Simulation summary

hafnium zirconate (I4_1/a, tetragonal), under biaxial strain of +3% in the (001) plane, other dimensions fixed by r2SCAN meta-GGA → calculated minimum direct energy gap 4.412 eV
MgCd3Zn3Se7 (R3m, rhombohedral) by SCAN → calculated minimum direct energy gap 1.311 eV
ScInN2 (P3m1) by GW (G0W0 from PBE) → calculated minimum direct energy gap 1.954 eV
Pb2SeTe (R-3m, rhombohedral) by DFT-LDA → calculated minimum direct energy gap 0.463 eV; vs observed: PbSe0.5Te0.5 (alloy, Fm-3m): band gap 0.3 eV (300 K, optical gap)
SiGeN2O (P2_1, monoclinic), under biaxial strain of +2% in the (100) plane, other dimensions fixed by HSE06@PBE → calculated minimum direct energy gap 5.013 eV
Ga2AlN3 (P3m1, trigonal), P3m1 ordering, 33% unlike pairs by HSE03 → calculated minimum direct energy gap 3.729 eV; vs observed: Ga2AlN3 (alloy, P63mc): band gap 4.09 eV (film, photoluminescence peak)
HfPtS4 (P2/m, monoclinic) by PBE+D3(BJ) → calculated minimum direct energy gap 0.899 eV
Ga3Al2P5 (Cm, monoclinic), -1% axial strain in the [100] direction by HSE06@PBE → calculated minimum direct energy gap 2.834 eV